DFT results

compound & space group & system & theory & remark & result & experiment \\
\hline
InAuI2 & C2/m & - & TPSS & - & hole effective mass m_h* harmonically averaged over directions 0.272 m_e & - \\
InGa3S2Te4 & P1, No. 1 & - & PET-OMat-S (machine-learned potential) & - & K_0 20 GPa & - \\
post-perovskite MgGeO3 & - & (100) biaxial strain, ε = +0.5% & PBEsol & - & volume per atom 9.3 Å^3/atom & unstrained MgGeO3 (C2/c): volume 10.88 Å³/atom (293 K, diffraction) \\
WGe2 & I4/mmm, No. 139 & [110] axis strained by +1%, remaining dimensions unchanged & v2-sregTM & - & N(E) within ~0.2 eV of E_F 0.240 states/eV per atom; mean Fermi speed 4.377 10⁵ m/s & - \\
Ti3Mg2 & R-3m, No. 166 & (0001) biaxial strain, ε = -1.6% & r²SCAN & - & net magnetization 0.42 μ_B/atom & - \\
In2B3P2Sb3 & Imm2, No. 44 & constrained to the In2B3As2Sb3 lattice & LDA & - & N(E) within ~0.2 eV of E_F 0.209 states/eV per atom & - \\
Ga4SiO8 & C2/m, No. 12 & - & r²SCAN & - & average ε_∞ 3.469; directionally averaged long-wavelength refractive index 1.863 & - \\
InPO4 & Cmmm, No. 65 & +5.4% [010]/[100] shear strain & PBEsol & - & elastic strain energy 3.399 meV atom⁻¹; shear stress 2.242 GPa & - \\
Ti3S2Se4 & P3m1 & +1% biaxial strain in the (0001) plane, other dimensions held & r2SCAN+D3(BJ) & - & N(E) within ~0.2 eV of E_F 0.187 states/eV per atom; elastic strain energy 1.871 meV atom⁻¹; half-trace of the in-plane stress tensor (compression negative) 1.488 GPa & - \\
BaYCu2Ge2 & P-3m1 & - & r²SCAN & - & E_form -0.61 eV per atom & - \\
In3GaAs3Sb & Pm, No. 6 & - & r²SCAN & - & E_form -0.32 eV per atom & - \\
TiIn & P4/mmm, No. 123 & constrained to the MnIn lattice & r²SCAN & - & lowest optical-branch frequency at the BZ center (negative for an imaginary mode) 187.7 1/cm & - \\
AgMnInTe3 & P1, No. 1 & (100) biaxial strain, ε_∥ = +3%, ε_⊥ = 0 & r2SCAN+rVV10 & - & largest single-site spin moment (m_max) 4.533 Bohr magnetons & - \\
LuScN2 & C2/m & - & PBEsol & - & Θ_D (elastic) 614.3 K & - \\
InSn & Pm-3m & - & r2SCAN+rVV10 & - & N(E) within ~0.2 eV of E_F 0.520 states/eV per atom; mean Fermi speed 13.53 10⁵ m/s & - \\
Mg2BeCd3Te6 & P3m1, No. 156 & - & PBEsol & - & hole effective mass m_h* harmonically averaged over directions 0.277 m_e; Hill shear modulus 13.84 GPa; Young's modulus (Voigt–Reuss–Hill average) 37.34 GPa; elastic constant C11 59.91 GPa; elastic constant C12 30.59 GPa & - \\
LaNbSi3 & P6_3/mmc, No. 194 & - & PET-OMAD-S (machine-learned potential) & - & elastic constant C44 57.44 GPa; Poisson's ratio (Hill) 0.262; isotropic aggregate V_P 6.127 km s⁻¹; speed of sound (shear waves, polycrystal) 3.481 km s⁻¹; Θ_D (elastic) 432.9 K & - \\
NbSi2C3 & P6_3mc, No. 186 & - & HSE06 & - & E_form -0.01 eV per atom & - \\
Cu7Ge & Fm-3m, No. 225 & - & PET-OMat-S (machine-learned potential) & without LO-TO splitting & highest Γ-point phonon frequency 235 1/cm & - \\
Sr2CaSnTe4 & P2/m, No. 10 & - & r²SCAN & - & volume per atom 35.3 Å^3/atom & - \\
BaSr2ZrAl2O9 & P-3m1, No. 164 & - & PBEsol & - & N(E) within ~0.4 eV of E_F 0.632 states/eV per atom; Hill shear modulus 80.80 GPa; Young's modulus (Voigt–Reuss–Hill average) 206.6 GPa; elastic constant C11 262.4 GPa; elastic constant C12 104.2 GPa; elastic constant C13 100.8 GPa & - \\
LaLuScAg3 & I4/mmm, No. 139 & - & HSE06 & - & theoretical VBM–CBM gap 0.00 eV & - \\
Sn2Pb3Se2Te3 & R3m, No. 160 & uniaxial strain ∥ [1-100]: -0.8% & PBEsol & - & volume per atom 30.3 Å^3/atom & - \\
KLa2NbO6 & C2/m, No. 12 & (010) biaxial strain, ε = +3% & HSE06 & - & maximum distance from La to its first-shell neighbors 2.818 Å; strain perpendicular to the (010) plane -1.209 % & - \\